| Crystal | Space group | System | measured | Functional | Remark | Theoretical band gap [eV] |
|---|---|---|---|---|---|---|
| cesium actinium selenide CsAcSe2 | P63/mmc, No. 194 | (11-20) biaxial strain, ε = +0.8% | - | PBE0 | - | 3.98 |
| vacancy-ordered double perovskite rubidium hexabromotellurate(IV) | Fm-3m, No. 225 | - | optical gap = 2.0 eV (300 K, diffuse reflectance) | r2SCAN | - | 2.14 |
| epsilon-bismuth trioxide | - | (100) plane strained biaxially by +3%, remaining dimensions unchanged | Bi2O3 (phase not stated): band gap = 2.8 eV (n-type electrode) | DD-r²SCANH | - | 4.03 |
| intermetallic TaMo5 | P2/m, No. 10 | +2% [100] uniaxial strain | - | r²SCAN+SOC | - | 0.00 |
| sodium lutetium bismuth oxide NaLuBi2O6 | R3, No. 146 | - | - | GAM | - | 0.98 |
| NiZn8 | I4/mmm | - | - | HSE03 | - | 0.00 |
| Au4Sc | I4/m | - | - | r2SCAN | - | 0.00 |
| NaCl-type gallium(III) nitride | - | - | GaN (wurtzite, P63mc): band gap = 3.42 eV | HSE06 | - | 1.88 |
| gallium lead telluride Ga2PbTe4 | C2/m, No. 12 | - | - | HSE06 | doubtful | 0.36 |
| In3SeS | P2/m, No. 10 | - | - | PBEsol | - | 0.00 |
| Hg6S5Se | P31m, No. 157 | - | - | HSE12 | - | 0.67 |
| ZrV5Au2 | P-4m2 | - | - | HSE06 | - | 0.00 |
| cadmium zinc sulfide CdZnS2 | P-4m2, No. 115 | - | - | optPBE-vdW | - | 1.31 |
| fcc gold | - | -1.5% [001] uniaxial strain | unstrained Au (Fm-3m): band gap = 0 eV (a metal, no gap) | HSE06 | - | 0.00 |
| nickel arsenide Ni2As | Immm, No. 71 | - | - | LDA | - | 0.00 |
| La2CoGe | R3m | on the lattice of La2CoSi | - | HSE06 | - | 0.00 |
| V8Au | I4/mmm | +2% biaxial strain in the (001) plane | - | HSE12 | - | 0.00 |
| intermetallic Zr2CrAu | Fm-3m, No. 225 | - | - | HSE06 | - | 0.00 |
| dilithium hexafluorozirconate (Li2ZrF6) | P-31m, No. 162 | - | - | HSE06 | - | 9.05 |
| LuP2O4Cl | P4/mmm, No. 123 | - | - | PBEsol+D3 | - | 0.00 |
| intermetallic MgCdSc8Zr2 | I4/mmm, No. 139 | (110) plane strained biaxially by +1.6%, remaining dimensions unchanged | - | HSE06 | - | 0.00 |
| Ag2GeS2Te | Imm2, No. 44 | using the Ag2SnS2Te cell parameters | - | TASK | - | 0.60 |
| Rb2P2SO5 | Imm2, No. 44 | using the Cs2P2SO5 cell parameters | - | HSE06 | - | 5.36 |
| PbGeSiN4 | Imma, No. 74 | using the SnGeSiN4 cell parameters | - | M05 | - | 2.80 |
| barium copper silver oxide BaCuAgO2 | C2/c, No. 15 | - | - | B3PW91 | - | 3.50 |
| iron iridium silicide FeIrSi8 | Cmmm, No. 65 | - | - | HSE06 | - | 0.00 |
| MgCdS2 | P-4m2 | - | - | HSE06 | - | 3.03 |
| Ga2AlBP4 | P3m1, No. 156 | - | - | SCAN | - | 1.01 |
| Ga2AlNSb2 | Imm2, No. 44 | - | - | mBEEF | - | 0.00 |
| Ga2Te3 | Cc | - | Ga2Te3 (F-43m): band gap = 1.3 eV | AK13 | - | 1.41 |
| CaLaRhPt | Amm2 | on the lattice of CaLaRhNi | - | HSE06 | - | 0.00 |
| silver sodium bismuth bromide AgNa2BiBr6 | R3, No. 146 | using the KNa2BiBr6 cell parameters | - | HSE06 | - | 3.21 |